First-principles data

| compound | space group | system | method | remark | volume per atom [A^3/atom] | observed |
|---|---|---|---|---|---|---|
| tetragonal Ga2SSe2 | I4_1md, tetragonal | at p = 2 GPa | GGA-PBEsol | - | 25.3 | - |
| trigonal Ca3Al3Ge2NbO14 | P321, trigonal | - | MACE-MPA-0 (machine-learned potential) | - | 12.7 | - |
| monoclinic HfZrS3 | C2/m, monoclinic | +0.8% uniaxial deformation along [100] | r²SCAN | - | 20.2 | - |
| rhombohedral Mg3ZnSTe3 | R3m, rhombohedral | - | GGA-PBEsol | - | 29.0 | - |
| tetragonal Ni4Mn3Fe | I4/mmm, tetragonal | - | GGA-PBEsol | - | 11.5 | - |
| orthorhombic CsAuZnSe2 | Cmme, orthorhombic | - | HSE | - | 30.1 | - |
| tetragonal Ta2Ru5Co | P4/mmm, tetragonal | (100) in-plane biaxial strain of +1.5% | r²SCAN | - | 14.3 | - |
| tetragonal Ir4Cu3Al | I4/mmm, tetragonal | - | GGA-PBEsol | - | 12.9 | - |
| rhombohedral InGa6As7 | R3m, rhombohedral | - | PET-OMat-S (machine-learned potential) | - | 24.6 | - |
| hexagonal MnGa2Al6 | P-6, hexagonal | - | GGA-PBEsol | - | 15.7 | - |
| orthorhombic MgCo2AsP | Fmm2, orthorhombic | ordered, space group Fmm2 | GGA-PBEsol | - | 13.6 | - |
| monoclinic AgZrBi2Te4 | P2/m, monoclinic | at p = 2 GPa | GGA-PBEsol | - | 27.4 | - |
| trigonal Ga3Al5N7As | P3m1, trigonal | - | PET-MAD-S 1.6 (machine-learned potential) | - | 12.3 | - |
| ZrTiCu | P4/nmm | - | SevenNet-l3i5 (machine-learned potential) | - | 17.1 | - |
| orthorhombic TiNb2 | Cmcm, orthorhombic | - | r²SCAN | - | 17.7 | - |
| triclinic Se2S | P1, triclinic | (001) in-plane biaxial strain of -1.2% | HSE06+D3 | - | 32.1 | - |
| orthorhombic NbWTa2Te8 | Pmm2, orthorhombic | - | r2SCAN+rVV10 | - | 27.1 | - |
| tetragonal Nb5Ru | P4/mmm, tetragonal | (001) in-plane biaxial strain of +1% | MACE-MPA-0 (machine-learned potential) | - | 17.6 | - |
| orthorhombic GaAlAs2 | Pmc2_1, orthorhombic | - | SevenNet-l3i5 (machine-learned potential) | - | 23.7 | - |
| rhombohedral InGaAl3Sb5 | R3m, rhombohedral | (0001) in-plane biaxial strain of +3% | GGA-PBEsol | - | 31.5 | - |
| monoclinic Ag2HgSiSeTe3 | Cm, monoclinic | - | r²SCAN | - | 30.1 | - |
| PdSi | P63/mmc | at 3 GPa | PET-MAD-S 1.6 (machine-learned potential) | - | 15.3 | PdSi (Pnma) at ambient pressure: volume = 14.51 Å³/atom (diffraction) |
| tetragonal YPt2Ge2 | P4/nmm, tetragonal | at p = 3 GPa | HSE | doubtful: the cell's symmetry or starting geometry may have kept it from a lower structure | 17.8 | - |
| hexagonal Sr2AuCuP2 | P-6m2, hexagonal | - | r²SCAN | - | 22.0 | - |